DFT results

DFT (LDA) run on GaIn₂Te₄ [P3m1, No. 156], 2D sheet, layer count 1 finished: DOS near EF (about ±0.2 eV) = 0.500 states/eV per atom
DFT-PBEsol run on SnSi₇C₆Ge₂ [Pm, No. 6], point defect Fe_Si (site 6 of 7), dopant: Fe, 7.14% finished: length of lattice vector a = 5.841 Å, b = 3.196 Å, lattice parameter c = 11.29 Å, average distance from the dopant site to its 2 nearest neighbors = 1.923 Å, volumetric strain based on volume per atom = -1.052 %
DFT-PBEsol run on SbGaSe₂Te, 2D sheet (remark: doubtful) finished: ionisation energy = 4.41 eV
DFT-PBEsol run on TaC [P6₃/mmc, No. 194], (112̄0) surface plane, 3.7 Å slab finished: vacuum work function = 3.94 eV [expt.: TaC (Fm-3m): work function 4.38 eV]
non-SCC DFTB (tight binding) run on beta-Si₃N₄, (0001) surface plane, 7.3 Å slab finished: surface energy per unit area = 1.63 J m⁻² [expt.: Si3N4 (phase not stated): mean surface energy 1.8 J/m² (clean powder)]
PBE+D3(BJ) run on ZrHf₂S₃Se₃ [Cm, No. 8], 2D sheet, 2L finished: ⟨dNN⟩ = 2.584 Å, z_max − z_min of the atomic positions = 9.194 Å, mean interlayer distance = 5.952 Å
PBE0@PBE run on HfSnS4 [Imma], (110) surface, 5.2 Å film finished: CBM depth below vacuum = 4.09 eV
DFT (LDA) run on Cu [Fm-3m], (110) surface, 6.2 Å film finished: surface energy per unit area = 2.06 J m⁻² [expt.: Cu (Fm-3m): mean surface energy 1.75 J/m² (in ultra high vacuum or helium)]
DFT-PBEsol run on IrTiO₄ [Cmmm, No. 65] finished: average volume per atom = 10.5 Å³ per atom
GLLB-SC run on Zn₂BeS₂Se [Imm2, No. 44] finished: calculated Eg (direct) = 4.163 eV
DFT (LDA) run on In₂Cu₂SSe₃ [C2, No. 5] (remark: doubtful: it includes the strain energy of another functional's geometry) finished: enthalpy of formation = -0.43 eV atom⁻¹
DFT-PBE run on Au2SiP2 [Cmcm] finished: DOS near EF (about ±0.4 eV) = 0.339 states/eV per atom